Calculated properties

When tetragonal RuRh2In3 (#139) (+2.25% biaxial strain in (001), no Poisson relaxation) is calculated with r2SCAN meta-GGA, the average nearest-neighbor distance ⟨dNN⟩ is 2.810 Å, the minimum distance from Rh to its nearest neighbors is 2.810 Å and the maximum first-shell bond length around rhodium is 2.826 Å. We ran MS1 on β-tungsten (-1% uniaxial deformation along [110]) and found that its strain energy Es is 1.804 meV atom⁻¹ and its applied uniaxial stress (σ > 0 for tension) is -3.434 GPa. In experiments on unstrained ZnS (10-layer polytype, P63mc), the volume is 19.76 Å³/atom (diffraction). We ran r2SCAN meta-GGA on hexagonal zinc sulphide (#186) (-1.2% uniaxial deformation along [11-20]) and found that its cell volume per atom is 19.4 Å³ per atom. We ran DFT (PBEsol) on HfSiC2 (P-4m2) and found that its cell volume per atom is 12.9 Å³ per atom. When monoclinic HfAl2F8 (#12) (+1% (010) biaxial strain) is calculated with G0W0+BSE, the exciton binding energy (lowest direct state) is 1.541 eV, the lowest optically allowed excitonic transition energy is 5.136 eV and the 589 nm refractive index with excitonic contributions included is 1.554. When CsTlTaCl6 (P3m1) is calculated with MACE-MPA-0 (machine-learned potential) (remark: doubtful: it relaxed to a cell whose proportions differ from the given one's by over 8%), the cell volume per atom is 33.4 Å³ per atom. We ran HSE06 hybrid DFT on triclinic TaVZr2Se8 (#2) and found that its net magnetic moment μ is 0.17 μB per atom. We ran r2SCAN+rVV10 on CSe2 (Pnma) and found that its calculated bandgap energy is 2.17 eV. When YScTl2Se4 (P2/m) is calculated with r2SCAN meta-GGA, the bulk modulus B is 45 GPa. When Cs2PdHgBr6 (I4/mmm) is calculated with DFT (PBEsol), the cell volume per atom is 32.8 Å³ per atom. We ran vdW-DF-C09 on orthorhombic Fe7Ni (#65) (+3.6% biaxial strain in (001), no Poisson relaxation) and found that its net magnetic moment μ is 2.11 μB per atom. When orthorhombic Mn4Fe5Si3 (#44) is calculated with SevenNet-0 (machine-learned potential), the formation enthalpy is -0.31 eV per atom.